LDA run on tetragonal Ca2BiTaO6 [P4/mmm] finished: density of states within about 0.2 eV of the Fermi level = 0.104 states/eV per atom
PBEsol run on tetragonal Hf2SnSiO8 [I-4m2] finished: mean electron mass = 0.53 m_e
PBE run on orthorhombic Fe3Co5B4 [Amm2], +3% uniaxial strain along [010] finished: longest distance from Fe to its first shell of neighbours = 2.760 Å, mean transverse strain = -0.897 %
PET-MAD-S 1.6 (machine-learned potential) run on monoclinic IrCoNi2Si4 [Pm], -1.2% biaxial strain in the (001) plane finished: volume = 12.3 Å³/atom
PBE+D3(BJ) run on trigonal TiPb2S6 [P-3m1], -0.75% biaxial strain in the (0001) plane finished: strain normal to the (0001) plane = 0.734 %
r²SCAN run on IrO2 [P42/mnm] finished: volume = 10.8 Å³/atom; vs experiment: volume = 10.68 Å³/atom (diffraction)
PW91 run on trigonal Cu2InGaO4 [P-3m1], at 12 GPa finished: calculated smallest direct gap = 1.339 eV
LAK run on rhombohedral Li8MnO6 [R-3], at 2.5 GPa finished: mean electron mass = 3.04 m_e
r2SCAN+D3(BJ) run on monoclinic Bi2As4SeTe8 [Cm], on the lattice of Bi2Sb4SeTe8 (remark: doubtful) finished: mean electron mass = 0.14 m_e
PET-OMat-S (machine-learned potential) run on monoclinic Ta2MoC3 [C2/m] finished: lowest optical phonon at the zone centre (negative if imaginary) = -73.79 cm⁻¹
PBE run on beta-Si3N4, -1.6% uniaxial strain along [0001] finished: mean transverse strain = 0.284 %
PBEsol run on cubic antiperovskite Ca3AuN finished: volume = 21.7 Å³/atom; vs experiment: volume = 22.42 Å³/atom (diffraction)